Task: estimate the r2SCAN+rVV10 result for the (01-12) surface of Rb12Au6O (R-3).
Answer: E_vac − EF 2.14 eV

Task: estimate the r2SCAN+rVV10 result for Cl₆ZnZr (#163).
Answer: bulk modulus B0 17 GPa

Q: What does DD-RSH-CAM with spin-orbit coupling give for Cd₂SeTe (#115)?
A: The theoretical band-gap energy is 1.52 eV.

Task: estimate the HSE06 result for Cl₄LuNa (#60).
Answer: theoretical lowest direct bandgap 6.62 eV, theoretical electronic band gap Eg with SOC included 6.56 eV, crystallographic density Dx 3.35 g/cc and formation energy with respect to competing phases 5 meV atom⁻¹

Task: estimate the r2SCANh result for La₂O₄ (#12).
Answer: static dielectric constant ε0 15.0

Task: estimate the r2SCAN+rVV10 result for the (311) surface of Cs2NaAsBr6 (Fm-3m).
Answer: γ_surf 0.31 J m-2

Task: estimate the HSE06+D3 result for Al₄As₄CdSe (#160).
Answer: theoretical band-gap energy 2.18 eV

Task: estimate the r2SCAN+rVV10 result for the (211) facet of Ba₃Sn₂ (#127).
Answer: γ_surf 0.60 J m-2

Task: estimate the Meep, on r2SCAN result for In₃S₄ (#227).
Answer: wire-grid PER at 365 nm 10.2 dB and wire-grid transmission for the passed polarisation at 365 nm 80 %

Q: What does r2SCAN+DMFT at 600 K with a fixed double counting give for ErFe₂Ge₂ (#139) (remark: 4f levels left out)?
A: The T_vis of a 10 nm metal film from DMFT is 28 %, the paramagnetic gap from the DMFT optics calculation is 0.0 eV, the DMFT optical conductivity integrated up to 0.5 eV, normalized to the band-structure value is 68 %, the absorption coefficient at a wavelength of 5000 nm from dynamical mean-field theory is 22.8 per μm, the DMFT reflectance at 5000 nm is 80 % and the solar absorptance αs of a planar surface (DMFT) is 48 %.
In experiments on ErFe2Ge2 (I4/mmm), the band gap is 0 eV (metallic, no gap).

Task: estimate the r2SCAN result for B₂BaIr₂ (#139).
Answer: theoretical band-gap energy 0.00 eV

Q: What does r2SCAN give for the (010) facet of NTi₂Zn (#63)?
A: The E_vac − EF is 4.69 eV.

Task: estimate the r2SCAN result for Cr₂Ra₃S₆ (#167).
Answer: maximum magnetic moment on an individual atom 2.80 Bohr magnetons, net magnetization 0.00 T and ferromagnetic stabilization energy relative to the lowest competing magnetic order -21 meV per magnetic atom

Q: What does r2SCAN+rVV10 give for Ag₆Cl₁₂Mn (#148)?
A: The crystallographic density Dx is 4.42 g/cc, the formation energy with respect to competing phases is 17 meV atom⁻¹, the atomisation energy per atom is 2.78 eV atom⁻¹ and the density of states at the Fermi energy is 0.33 per eV per atom.

Q: What does HSE06+D3 give for HgS₃Sn (#36)?
A: The theoretical band-gap energy is 0.65 eV.

Task: estimate the derived from AMSET without the carriers' screening of phonons (r2SCAN's bands fitted to HSE06's, with spin-orbit coupling), and from the phonons' Boltzmann equation (r2SCAN+rVV10) result for CdMg₂Se₂Te (#36).
Answer: n-type zT_max at 600 K with κ_lat extrapolated from 300 K 0.094